DFT results

C16H16BrNO2 (P-1) by r2SCAN+rVV10 => average volume per atom 9.0 Å³ per atom
NiZn8 (I4/mmm) by r2SCAN => average volume per atom 13.3 Å³ per atom
KAgMoBr6 (C2/c) by r2SCAN+U+rVV10 => average volume per atom 32.2 Å³ per atom
W3Al8 (C2/m) by r2SCAN => average volume per atom 14.9 Å³ per atom
CaMnGeO4 (Pnma) by r2SCAN+U => average volume per atom 13.5 Å³ per atom
TaMnRuAl (P4mm) by r2SCAN => average volume per atom 14.4 Å³ per atom
MgNiRuSi (F-43m) by r2SCAN => average volume per atom 12.4 Å³ per atom
Y3ZrSb4 (Cmmm) by r2SCAN+rVV10 => average volume per atom 28.1 Å³ per atom
Ca6LaZn2 (C2/m) by r2SCAN => average volume per atom 34.5 Å³ per atom
Rb3K3CdBr8 (R-3m) by r2SCAN+rVV10 => average volume per atom 38.5 Å³ per atom
BaRh5Sb3 (Cmcm) by r2SCAN => average volume per atom 20.5 Å³ per atom
BaSrNiRh (R3m) by r2SCAN+rVV10 => average volume per atom 31.4 Å³ per atom
Ca3Y3Ge4 (Amm2) by r2SCAN => average volume per atom 25.2 Å³ per atom
BaGaTaO5 (C2/c) by r2SCAN => average volume per atom 14.5 Å³ per atom
Pr9Sb5O5 (P4/n) by r2SCAN+rVV10 => average volume per atom 25.8 Å³ per atom [expt.: volume 25.15 Å³/atom (296 K, diffraction)]
CoRhIr4 (Cmc21) by r2SCAN => average volume per atom 13.7 Å³ per atom
TiPd4Pt3 (Immm) by r2SCAN => average volume per atom 15.0 Å³ per atom
roemerite (Fe3(SO4)4·14H2O) by r2SCAN+U+rVV10 => average volume per atom 9.0 Å³ per atom [expt.: volume 9.45 Å³/atom (diffraction)]
Cs5Br4F (I4) by r2SCAN+rVV10 => average volume per atom 42.6 Å³ per atom
Sr3Ir4Sn4 (I-43m) by r2SCAN => average volume per atom 24.3 Å³ per atom
KAgCmTe3 (Cmcm) by r2SCAN+rVV10 => average volume per atom 32.4 Å³ per atom
La3Ir2Ge4 (C2/m) by r2SCAN => average volume per atom 22.4 Å³ per atom
Sr3EuZr4O12 (Pm) by r2SCAN => average volume per atom 13.8 Å³ per atom
Ra2Ru7O18 (P-1) by r2SCAN => average volume per atom 12.3 Å³ per atom